| Formula | Space group | System | Method | Remark | Result | observed |
|---|---|---|---|---|---|---|
| intermetallic NiCu3 | Pmm2, orthorhombic | - | DFT-PBEsol | - | computed band gap 0.0 eV | Cu0.75Ni0.25 (alloy, Fm-3m): band gap 0 eV (metallic, no gap) |
| Ba3GeO5 | I4/mcm, tetragonal | - | SevenNet-0 (machine-learned potential) | - | volume 18 Å³/atom | - |
| calcium mercury gallium oxide Ca2HgGa2O6 | R-3m, rhombohedral | - | HSE06@PBE | - | computed band gap 2.1 eV | - |
| Ga8Se7S | P3m1 | -3.6% biaxial strain in the (0001) plane, other dimensions held | HSE06@PBE | - | computed smallest direct gap 2.357 eV | - |
| In2SeS | - | sheet | WC | doubtful | electron affinity 3.6 eV | - |
| TiSi5C6 | P3m1 | - | DFT (LDA) | doubtful: it includes the strain energy of another functional's geometry | formation energy -0.2 eV/atom | - |
| RuCoAl2 | P4/mmm | -2.4% biaxial strain in the (001) plane, other dimensions held | DFT (LDA) | - | density of states within about 0.2 eV of the Fermi level 0.535 states/eV per atom; mean Fermi velocity 4.079 10⁵ m/s | - |
| intermetallic Ru2CuNi | Pmmm, orthorhombic | biaxially strained by +3% in the (001) plane | PET-OMat-S (machine-learned potential) | - | volume 13 Å³/atom | - |
| tantalum oxide Ta2O5 | Cmmm, orthorhombic | +0.8% strain applied along the [100] axis | DFT-PBE | - | computed smallest direct gap 2.810 eV | unstrained Ta2O5 (Amm2): band gap 4.0 eV (powder, diffuse reflectance) |
| Ge3C | P-4m2, tetragonal | - | GFN1-xTB (tight binding) | - | bulk modulus 98 GPa | - |
| YbSi | Cmcm | +0.8% uniaxial strain along [100] | MACE-MPA-0 (machine-learned potential) | - | energy relative to the unstrained cell 0.395 meV/atom; uniaxial stress, positive in tension 0.692 GPa | - |
| SnSiO4 | R-3m | - | AM05 | doubtful: it includes the strain energy of another functional's geometry | formation energy -1.8 eV/atom | - |